Simulation summary

Q: What does PBE give for Li<sub>3</sub>As(110) [Fm-3m, cubic] (d<sub>slab</sub> = 15.2 Å)?
A: The calculated VBM–CBM gap is 1.12 eV.

Q: What does HSE06@PBE give for tetragonal perovskite SrZrO<sub>3</sub>?
A: The calculated VBM–CBM gap is 5.60 eV.

Q: What does PBEsol give for the (010) surface of α-V2O5 [Pmmn] (11.5 Å film)?
A: The calculated VBM–CBM gap is 1.21 eV.
In experiments on bulk V2O5 (Pmmn), the band gap is 2.2 eV.

Q: What does HSE06 give for a two-dimensional structure of r-BN [R3m, rhombohedral] (3L)?
A: The calculated VBM–CBM gap is 5.60 eV.
Experimentally, BN (R3m) has an optical gap of 6.15 eV (film, 1 layer, 4 K, deep-UV reflectance contrast).

Task: estimate the HSE06@PBE result for B<sub>3</sub>Al<sub>2</sub>As<sub>5</sub>(100) [C2, monoclinic] (d<sub>slab</sub> = 4.1 Å).
Answer: calculated VBM–CBM gap 0.73 eV

Task: estimate the HSE06@PBE result for InAlO<sub>3</sub> [C2/m, monoclinic].
Answer: calculated VBM–CBM gap 4.01 eV

Task: estimate the PBE result for pyrite TiO<sub>2</sub>.
Answer: calculated VBM–CBM gap 1.50 eV
When TiO2 (phase not stated) is measured, the band gap is 3.03 eV (0 K).

Task: estimate the r²SCAN+rVV10 result for a two-dimensional structure of gray As (3L).
Answer: calculated VBM–CBM gap 0.00 eV
In the lab, bulk As (amorphous) shows a band gap of 1.18 eV (300 K).

Task: estimate the PBEsol result for AuAg3In2 [Pm].
Answer: calculated VBM–CBM gap 0.00 eV

Q: What does PBE0@PBE give for the (110) surface of AlN [F-43m] (12.4 Å film)?
A: The calculated VBM–CBM gap is 4.75 eV.
When bulk AlN (zinc blende, F-43m) is measured, the band gap is 5.34 eV (indirect).

Task: estimate the LDA (VWN) result for a two-dimensional structure of SnPtS<sub>4</sub> [P2/m, monoclinic] (layer count 1).
Answer: calculated VBM–CBM gap 1.10 eV

Q: What does vdW-DF-cx give for a two-dimensional structure of HfZrS<sub>4</sub> [C2/m, monoclinic] (layer count 1)?
A: The calculated VBM–CBM gap is 1.18 eV.

Q: What does optB88-vdW give for VWO<sub>5</sub> [Pm, monoclinic]?
A: The calculated VBM–CBM gap is 0.00 eV.

Q: What does HSE06@PBE give for Al<sub>2</sub>SeS [P-3m1, trigonal]?
A: The calculated VBM–CBM gap is 1.96 eV.

Q: What does HSE06@PBE give for a sheet of WMoS4 [Cm] (1 layer)?
A: The calculated VBM–CBM gap is 2.37 eV.
When WMoS4 (alloy, P63/mmc) is measured, the band gap is 2.2 eV (1 layer, 300 K, scanning tunnelling spectroscopy).

Q: What does PBE+D3 give for MgZn<sub>2</sub>Al<sub>2</sub>Si<sub>3</sub>N<sub>8</sub> [Pm, monoclinic]?
A: The calculated VBM–CBM gap is 2.12 eV.

Task: estimate the PBE result for HfTiC(100) [Cmmm, orthorhombic] (d<sub>slab</sub> = 10.6 Å).
Answer: calculated VBM–CBM gap 0.00 eV

Q: What does PBE give for alpha-cristobalite-like CO2 [P41212]?
A: The calculated VBM–CBM gap is 6.63 eV.

Q: What does PBEsol give for HfZrTi<sub>4</sub>N<sub>6</sub>(100) [C2/m, monoclinic] (d<sub>slab</sub> = 13.8 Å)?
A: The calculated VBM–CBM gap is 0.00 eV.

Q: What does revPBE give for hexagonal La<sub>2</sub>O<sub>3</sub>(0001) (d<sub>slab</sub> = 12.4 Å)?
A: The calculated VBM–CBM gap is 3.99 eV.
In experiments on bulk La2O3 (P-3m1), the band gap is 6.0 eV (approximate).

Q: What does r²SCAN+SOC give for the (101) surface of Th3Si2 [P4/mbm] (5.4 Å film)?
A: The calculated VBM–CBM gap is 0.00 eV.

Task: estimate the PBEsol result for a sheet of rhombohedral Bi2Se3 [R-3m] (2 layers).
Answer: calculated VBM–CBM gap 0.44 eV
In experiments on Bi2Se3 (tetradymite-type layered, R-3m), the optical gap is 0.63 eV (few layers, film, 3 layers, optical absorption).

Task: estimate the HSE06 result for SnGe3Se4 [Pm-3m].
Answer: calculated VBM–CBM gap 0.00 eV

Task: estimate the r²SCAN+rVV10 result for the (001) surface of PdNiGeSi [P21/m] (6.0 Å film).
Answer: calculated VBM–CBM gap 0.00 eV

Q: What does HSE06 give for Mg<sub>2</sub>STe(010) [Cm, monoclinic] (d<sub>slab</sub> = 6.5 Å)?
A: The calculated VBM–CBM gap is 3.25 eV.

Task: estimate the HSE06 result for Al<sub>6</sub>GaBAs<sub>8</sub> [P3m1, trigonal].
Answer: calculated VBM–CBM gap 0.80 eV

Task: estimate the HSE06 result for a two-dimensional structure of CrCl<sub>3</sub>.
Answer: calculated VBM–CBM gap 3.88 eV

Task: estimate the GW (G0W0 from PBEsol) result for SnSiO<sub>4</sub> [P2<sub>1</sub>/c, monoclinic].
Answer: calculated VBM–CBM gap 4.10 eV

Q: What does HSE06@PBE give for YCl<sub>3</sub> [Pm-3m, cubic]?
A: The calculated VBM–CBM gap is 5.58 eV.

Q: What does PBEsol give for Ge<sub>3</sub>SnSi<sub>2</sub>N<sub>8</sub> [C2, monoclinic]?
A: The calculated VBM–CBM gap is 1.90 eV.

Task: estimate the PBE+D3 result for Si<sub>2</sub>CGe(110) [Pmc2<sub>1</sub>, orthorhombic] (d<sub>slab</sub> = 6.0 Å).
Answer: calculated VBM–CBM gap 0.38 eV

Task: estimate the LDA result for a two-dimensional structure of W<sub>3</sub>SeS<sub>5</sub>.
Answer: calculated VBM–CBM gap 1.88 eV